Calculated properties

[r2SCAN+U] farringtonite-type Co3O8P2 (P21/c, monoclinic): maximum sphere-projected spin moment = 2.64 μB, altermagnetic stabilisation energy, min E_other − min E_AM = -0.8 meV per magnetic atom [measured: ordered moment 3.77 μB (single crystal, for Co, 4.2 K, single-crystal neutron diffraction)]
[DFT (r2SCAN)] spinel FeS4Sc2: maximum sphere-projected spin moment = 3.34 μB
[r2SCAN+U] Sr6Co4O13 (C2/m): maximum sphere-projected spin moment = 2.82 μB
[DFT (r2SCAN)] Al4Co3Pt (P4/mmm, tetragonal): maximum sphere-projected spin moment = 0.88 μB
[DFT (r2SCAN)] UReB3 (P63/mmc): maximum sphere-projected spin moment = 0.53 μB
[DFT (r2SCAN)] PdSn2Ti8 (C2/m, monoclinic): maximum sphere-projected spin moment = 0.84 μB
[r2SCAN+rVV10] MgNp2Rb2Se6 (C2/m, monoclinic): maximum sphere-projected spin moment = 3.05 μB
[r2SCAN+rVV10] Cs2PaNpSe6 (Fm-3m): maximum sphere-projected spin moment = 2.94 μB
[DFT (r2SCAN)] MgRuSc4 (P4/mmm, tetragonal): maximum sphere-projected spin moment = 0.59 μB
[r2SCAN+rVV10] GdInPo2 (R-3m, rhombohedral): maximum sphere-projected spin moment = 7.07 μB
[r2SCAN+rVV10] RbUOCl4 (C2/m): maximum sphere-projected spin moment = 0.92 μB
[DFT (r2SCAN)] KO8OsP2 (R-3, rhombohedral): maximum sphere-projected spin moment = 1.34 μB
[DFT (r2SCAN)] Al8Cr4Gd (I4/mmm, tetragonal): maximum sphere-projected spin moment = 7.13 μB
[r2SCAN+U+rVV10] Cl8CsH2Mo (P-1, triclinic): maximum sphere-projected spin moment = 0.77 μB
[r2SCAN+U] quadruple perovskite Cu3Fe4GdO12: maximum sphere-projected spin moment = 6.93 μB
[r2SCAN+rVV10] C12H12CoN2O6V2 (P-1): maximum sphere-projected spin moment = 2.45 μB
[r2SCAN+U+rVV10] Cl9Cs3Fe2 (P-3m1, trigonal): maximum sphere-projected spin moment = 3.98 μB [measured: Cl9Cs3Fe2 (P63/mmc): ordered moment 4.23 μB (for Fe, at 1.6 K, by neutron diffraction, on a powder)]
[DFT (r2SCAN)] SV (P63/mmc, hexagonal): maximum sphere-projected spin moment = 2.22 μB, altermagnetic stabilisation energy, min E_other − min E_AM = -163 meV per magnetic atom
[r2SCAN+rVV10] NiPu2RbSe4 (Cmcm, orthorhombic): maximum sphere-projected spin moment = 4.82 μB
[r2SCAN+U] NbO4V (Cmm2, orthorhombic): maximum sphere-projected spin moment = 1.51 μB
[DFT (r2SCAN)] Cu2NbTi2Zn2 (C2/m, monoclinic): maximum sphere-projected spin moment = 0.64 μB
[r2SCAN+rVV10] KNpI6 (C2/m): maximum sphere-projected spin moment = 2.84 μB
[r2SCAN+U] Ca2MoNa3O6 (C2/m, monoclinic): maximum sphere-projected spin moment = 0.53 μB
[DFT (r2SCAN)] CaCo5P3 (Cmcm, orthorhombic): maximum sphere-projected spin moment = 1.14 μB, altermagnetic stabilisation energy, min E_other − min E_AM = -119 meV per magnetic atom